Computed values

| formula | symmetry | system | method | remark | result | lab value |
|---|---|---|---|---|---|---|
| Ca3In2O6 | I4/mmm | at 3 GPa | HSE | - | calculated min. direct gap 3.452 eV; median photon energy hν for optical transitions 9.083 eV | - |
| KAlSe<sub>2</sub> | I4/mcm | -2.4% isotropic strain within the (001) plane | HSE06+BSE | - | reflectance at 589 nm 17.92 %; n(589 nm) 2.468 | - |
| Pb<sub>2</sub>Zn<sub>6</sub>Se<sub>4</sub>Te<sub>3</sub>S | Fmm2 | - | HSE | - | ρ<sub>calc</sub> 5.655 g/cm^3; mean nearest-neighbour (NN) spacing 2.549 Å; cell parameter a 8.386 Å; unit-cell parameter b 8.478 Å; c-axis lattice parameter 25.40 Å; average distance from the Zn site to its 4 nearest neighbors 2.553 Å | - |
| La<sub>3</sub>TiO<sub>4</sub>Cl<sub>5</sub> | Pnma | (100) biaxial strain, ε<sub>∥</sub> = -3%, ε<sub>⊥</sub> = 0 | HSE | - | calculated VBM–CBM gap 5.27 eV | - |
| Fr3RbCu4 | Pmmm | +1% biaxial strain in the (001) plane | r²SCAN | - | distance from Cu to its farthest first-shell neighbor 4.418 Å | - |
| Sc<sub>3</sub>Ir<sub>2</sub>Zn | P4/mmm | - | GGA-PBEsol | - | formation energy from the elements -0.82 eV atom⁻¹ | - |
| Pb<sub>5</sub>HgSe<sub>6</sub> | C2/m | - | HSE | - | cell parameter a 7.493 Å; unit-cell parameter b 12.87 Å; c-axis lattice parameter 7.536 Å; ρ<sub>calc</sub> 8.316 g/cm^3; mean nearest-neighbour (NN) spacing 2.954 Å; angle β between the conventional lattice vectors a and c 109.9 deg | - |
| Ta<sub>2</sub>P<sub>3</sub> | C2/m | - | PET-OMat-S (machine-learned potential) | - | shear modulus (VRH average) 64.50 GPa; VRH Young's modulus 163.3 GPa; Poisson's ratio (Voigt–Reuss–Hill average) 0.266; speed of sound (longitudinal, polycrystalline) 4.867 km/s; shear sound speed (polycrystalline) 2.747 km/s; elastic Debye temperature θ<sub>D</sub> 349.3 K | - |
| PdCoIn<sub>4</sub> | P4/mmm | - | PET-OMat-S (machine-learned potential) | without LO-TO splitting | highest optical phonon frequency at Γ 178 cm^-1 | - |
| LiCoC<sub>2</sub>O<sub>6</sub> | R-3 | - | PET-OMat-S (machine-learned potential) | without LO-TO splitting | highest optical phonon frequency at Γ 1388 cm^-1 | - |
| hexagonal ZrO | - | - | MS0 | - | DOS within ~0.2 eV of E<sub>F</sub> 0.028 states/eV per atom | - |
| C<sub>4</sub>H<sub>4</sub>O<sub>2</sub> | P2<sub>1</sub> | (001) biaxial strain, ε<sub>∥</sub> = +3%, ε<sub>⊥</sub> = 0 | G0W0+BSE | - | E<sub>B</sub> of the lowest-lying direct exciton 3.071 eV; photon energy of the first optically allowed exciton resonance 5.379 eV; RI at 589 nm (incl. excitons) 1.563 | - |
| CaTiH<sub>6</sub> | R-3m | - | WC | doubtful: it relaxed to a cell whose proportions differ from the given one's by over 8%; without LO-TO splitting | highest optical phonon frequency at Γ 1548 cm^-1 | - |
| Rb<sub>4</sub>NaAgLi<sub>2</sub>Te<sub>4</sub> | I-42m | - | TPSSh | - | calculated min. direct gap 2.550 eV | - |
| SnS<sub>2</sub> | Fd-3m | under 2 GPa | GGA-PBEsol | - | m<sub>e</sub>* 0.36 m_e | - |
| UPS | P4/nmm | - | GGA-PBEsol | - | magnetic moment per atom 0.67 Bohr magnetons per atom | saturation moment per atom = 0.3433 μB (single crystal, 20 K, vibrating-sample magnetometry) |
| Sr<sub>2</sub>TaNbN<sub>2</sub>O<sub>4</sub> | P4cc | - | PBEsol+DMFT | - | calculated VBM–CBM gap 2.20 eV | - |
| InNi7O12 | Im-3 | - | PBEsol+DMFT | - | calculated VBM–CBM gap 0.00 eV | - |
| Ru6In5Sn | Cmmm | -2% biaxial strain in the (001) plane | GGA-PBEsol | - | volume 15.9 A^3/atom | - |
| Al4AsSb3 | I-42m | - | GW (G₀W₀@HSE06) | - | calculated VBM–CBM gap 1.86 eV | - |
| Mn<sub>2</sub>FeCo<sub>4</sub>Ni<sub>5</sub> | Pmm2 | - | PBEsol+DMFT | - | calculated VBM–CBM gap 0.00 eV | - |
| LaPt<sub>4</sub>CuGa<sub>2</sub> | C2/m | -0.75% isotropic strain within the (001) plane | GGA-PBEsol | doubtful: it relaxed to a cell whose proportions differ from the given one's by over 8% | volume 16.9 A^3/atom | - |
| RhNi2Pt2 | C2/m | - | GGA-PBEsol | - | formation energy from the elements -0.03 eV atom⁻¹ | - |
| Sc<sub>3</sub>InO<sub>6</sub> | R3 | - | MS-B86bl | doubtful | direction-averaged hole mass m<sub>h</sub> (harmonic mean) 2.300 m_e | - |